Computed values

## V2KCs2F9 in P63/mmc, no. 194
DFT (r2SCAN) results
highest spin magnetic moment among all atomic sites: 1.870 Bohr magnetons

## CuCoRhW in F-43m, no. 216
DFT (r2SCAN) results
remark: doubtful
highest spin magnetic moment among all atomic sites: 1.344 Bohr magnetons

## CrNb3C2N2 in P3m1, no. 156, opposite spins on successive (10-10) layers
hybrid DFT (HSE06) results
highest spin magnetic moment among all atomic sites: 2.474 Bohr magnetons

## Ru2InYO7 in Imma, no. 74
HISS results
remark: not the ground state
highest spin magnetic moment among all atomic sites: 1.440 Bohr magnetons

## gadolinium orthovanadate in I41/amd, no. 141, -2.4% uniaxial deformation along [001], cell otherwise fixed
DFT (PBEsol) results
highest spin magnetic moment among all atomic sites: 6.781 Bohr magnetons
strain energy: 8.464 meV atom⁻¹
σ_uniaxial (tensile > 0): -8.122 GPa

## RuAg3F7 in Cm, no. 8
hybrid DFT (HSE06) results
highest spin magnetic moment among all atomic sites: 1.367 Bohr magnetons

## rhombohedral lanthanum iron oxide, under uniaxial strain of +2% in the [11-20] direction
hybrid DFT (HSE06) results
highest spin magnetic moment among all atomic sites: 4.064 Bohr magnetons
measured: unstrained LaFeO3 (orthorhombic perovskite, Pnma): ordered moment 4.6 μB (for Fe)

## TiVS4 in P-3m1
HISS results
highest spin magnetic moment among all atomic sites: 1.070 Bohr magnetons